{"compound": "tetragonal strontium hafnate", "method": "PBE", "calculated energy gap [eV]": 4.2, "expt.": "SrHfO3 (cubic perovskite, Pm-3m): band gap = 6.1 eV"}
{"compound": "Sc2AlN3", "space_group": "P-3m1", "system": "(10-10) surface, 8.1 Å film", "method": "PBE", "calculated energy gap [eV]": 0.8}
{"compound": "YInTeSe", "space_group": "R3m", "method": "HSE06", "calculated energy gap [eV]": 0.5}
{"compound": "NaH", "space_group": "Fm-3m", "system": "(001) surface, 16.8 Å film", "method": "WC", "calculated energy gap [eV]": 3.3}
{"compound": "As1 Cd2 Cl1(11-20) slab", "space_group": "No. 156", "system": "slab thickness = 4.4 Å", "method": "revPBE+D3(BJ)", "calculated energy gap [eV]": 1.9}
{"compound": "Hg1 Mg1 S3 Zn1", "space_group": "No. 156", "method": "LDA", "calculated energy gap [eV]": 0.7}
{"compound": "Hf1 Se3 Sn1 Te1", "space_group": "No. 8", "method": "WC", "calculated energy gap [eV]": 0.0}
{"compound": "rock-salt LiCl", "space_group": "Fm-3m", "system": "(001) surface, 12.7 Å film", "method": "HSEsol", "calculated energy gap [eV]": 7.1, "expt.": "bulk LiCl (NaCl structure, Fm-3m): band gap = 9.5 eV (approximate value)"}
{"compound": "zinc-blende CdS", "space_group": "F-43m", "method": "HSE06@PBE", "calculated energy gap [eV]": 1.9, "expt.": "band gap = 2.4 eV (sphalerite)"}
{"compound": "Al1 As1 Ga4 P4", "space_group": "No. 8", "method": "B3LYP", "calculated energy gap [eV]": 2.8}
{"compound": "ZrHfN2", "space_group": "P4/mmm", "system": "(110) surface, 9.1 Å film", "method": "r2SCAN", "calculated energy gap [eV]": 0.0}
{"compound": "Se3 Te1 W2", "space_group": "No. 12", "system": "free-standing 2D crystal, 1-layer", "method": "HSE06@PBE", "calculated energy gap [eV]": 2.0}
{"compound": "Cr2 N2 Nb1 W1", "space_group": "No. 129", "method": "PW91", "calculated energy gap [eV]": 0.0}
{"compound": "Br2 Cl2 Pd1 Pt1", "system": "free-standing 2D crystal", "method": "HSE06", "calculated energy gap [eV]": 2.6}
{"compound": "Nb1 S1 Se1", "space_group": "No. 186", "method": "rev-vdW-DF2", "calculated energy gap [eV]": 0.0}
{"compound": "In1 N2 Sc1(11-20) slab", "space_group": "No. 166", "system": "slab thickness = 6.6 Å", "method": "PBE", "calculated energy gap [eV]": 0.4}
{"compound": "Ge1 Sb2 Se4", "space_group": "No. 160", "system": "free-standing 2D crystal, 1-layer", "method": "HSE03", "calculated energy gap [eV]": 0.2}
{"compound": "Pd2 Si2 Th1", "system": "film with its surfaces parallel to the (100) planes, thickness: approx. 10 Å", "method": "PBEsol", "calculated energy gap [eV]": 0.0}
{"compound": "rock-salt titanium carbide(001) slab", "system": "slab thickness = 12.9 Å", "method": "BLYP", "calculated energy gap [eV]": 0.0}
{"compound": "platinum digermanide (PtGe2)", "space_group": "No. 58", "method": "rev-vdW-DF2", "calculated energy gap [eV]": 0.0, "expt.": "band gap = 0 eV (metallic, no gap)"}
{"compound": "SnSi2CGe2", "space_group": "P3m1", "system": "(11-20) surface, 3.8 Å film", "method": "HSE06", "calculated energy gap [eV]": 1.2}
{"compound": "K2 Pt1 S2(010) slab", "space_group": "No. 71", "system": "slab thickness = 13.7 Å", "method": "HSE06@PBE", "calculated energy gap [eV]": 1.7}
{"compound": "2H-aluminum phosphide(10-10) slab", "system": "slab thickness = 16.7 Å", "method": "rSCAN", "calculated energy gap [eV]": 2.1, "expt.": "bulk AlP (F-43m): band gap = 2.45 eV (300 K, indirect absorption edge)"}
{"compound": "Al2CO", "space_group": "P-6m2", "system": "(11-20) surface, 8.6 Å film", "method": "HSEsol", "calculated energy gap [eV]": 3.2}